Simulation summary

Calculations on MgGeN2 (space group P3m1) with GGA-PBEsol yield a VRH shear modulus G of 71.81 GPa, a VRH Young's modulus of 183.8 GPa, a c11 of 251.4 GPa, a c12 of 97.95 GPa and a c13 of 68.22 GPa.
With r²SCAN, we obtain for a two-dimensional (2D) nanosheet of Ga6TeSe2S3 (uniaxially strained by +0.8% along a shortest lattice vector) (remark: doubtful) an electron affinity of 3.99 eV.
Calculations on Zn2Cd3Se5 (space group R3m) (+1% (11-20) biaxial strain) with Stillinger-Weber (force field) yield a volume of 25.9 Å3/atom.
With r²SCAN, we obtain for Ga3Ru (space group P4_2/mnm) a computed band gap of 0.58 eV.
With PET-OMat-S (machine-learned potential), we obtain for Al4GaAs5 (space group R3m) (+2.4% uniaxial deformation along [0001], cell otherwise fixed) an elastic strain energy of 5.628 meV per atom and a longitudinal stress in uniaxial tension (+) or compression (−) of 3.111 GPa.
With PET-OMAD-S (machine-learned potential), we obtain for InGa3PAs3 (space group Pmm2) (+1.5% uniaxial strain along [010]) an elastic strain energy of 1.440 meV per atom and a longitudinal stress in uniaxial tension (+) or compression (−) of 1.304 GPa.
With GGA-PBEsol, we obtain for Ga2InSc2N5 (space group R3m) a conduction-band effective mass of 0.44 m0.
With GGA-PBEsol, we obtain for TiCrCN (space group R3m) (-1% (0001) biaxial strain) (remark: not the ground state) a net spin moment of 0.29 μB per atom.
As measured, Pt (Fm-3m) has a band gap of 0 eV (a metal, no gap). Calculations on hexagonal close-packed Pt with rSCAN yield a computed band gap of 0.00 eV.
Calculations on GaTlCs2Br3F3 (space group R3m) with HSE06@PBE yield a computed band gap of 2.30 eV.
Calculations on Ni4CoSi10 (space group R-3m) (+1.5% uniaxial deformation along [0001], cell otherwise fixed) with LDA yield a DOS near EF (about ±0.4 eV) of 0.229 states/eV per atom, an elastic strain energy of 2.627 meV per atom and a longitudinal stress in uniaxial tension (+) or compression (−) of 4.219 GPa.
With GGA-PBE, we obtain for stishovite (SiO2) (space group P42/mnm) (remark: doubtful: it includes the strain energy of another functional's geometry) a total-energy difference E − E_Ima2 of 193.6 meV per atom.
Calculations on Ir3NiSi4 (space group Pm) with SevenNet-0 (machine-learned potential) (remark: without LO-TO splitting) yield a highest phonon wavenumber at q = 0 (without LO–TO splitting) of 350 cm^-1.
Calculations on YSc6InN8 (space group C2/m) (+2.4% uniaxial strain along [001]) with PW91 yield a computed direct gap Eg,dir of 0.412 eV.
Calculations on a two-dimensional (2D) nanosheet of Fe2PCl (uniaxially strained by -0.5% along a shortest lattice vector) with LDA (VWN) (remark: doubtful: the cells may differ in a second way, such as a distortion that only some of them made, so their differences needn't come from the stated change) yield a DOS near EF (about ±0.2 eV) of 0.830 states/eV per atom, a spin polarisation near the Fermi level of -20.33 % and a maximum spin magnetic moment on a single atom of 1.999 Bohr magnetons.
Experimentally, SnPd3 (Pm-3m) has a volume of 15.71 Å³/atom (diffraction). With LDA, we obtain for SnPd3 (space group P-6m2) a volume of 16.2 Å3/atom.
With r²SCAN, we obtain for CaFe2HfO6 (space group R32) a DOS near EF (about ±0.2 eV) of 0.375 states/eV per atom, a spin polarisation near the Fermi level of -29.47 % and a maximum spin magnetic moment on a single atom of 3.656 Bohr magnetons.
In experiments on unstrained TiN (Fm-3m), the volume is 9.49 Å³/atom (diffraction). With MEAM (force field), we obtain for TiN (-1% (110) biaxial strain) a volume of 9.4 Å3/atom.
Calculations on Al2InP3 (space group Cmc2_1) (-0.75% (001) biaxial strain) with HSE06@PBE yield a computed direct gap Eg,dir of 2.772 eV.
Calculations on TiPbSr2O6 (space group I4/m) with GGA-PBEsol yield a total-energy difference E − E_P4mm of -45.27 meV per atom.
With GGA-PBEsol, we obtain for Al3As2Sb (space group I-4m2) a Debye temperature ΘD from the average sound velocity of 339.1 K and a mh* (harmonic average over directions) of 0.205 m0.
Calculations on CuMnTe2 (space group P-3m1) with GGA-PBEsol yield a DOS near EF (about ±0.2 eV) of 0.651 states/eV per atom, an avg. Fermi velocity vF of 4.042 10⁵ m/s, a spin polarisation near the Fermi level of -19.37 % and a maximum spin magnetic moment on a single atom of 3.594 Bohr magnetons.
Calculations on AlGa3O6 (space group Cm) (uniaxial [001] strain of -1.5%) with GGA-PBE yield a conduction-band effective mass of 0.28 m0.
Calculations on RbCsClI (space group P4mm) (-3.6% (001) biaxial strain) with r²SCAN yield a conduction-band effective mass of 0.39 m0.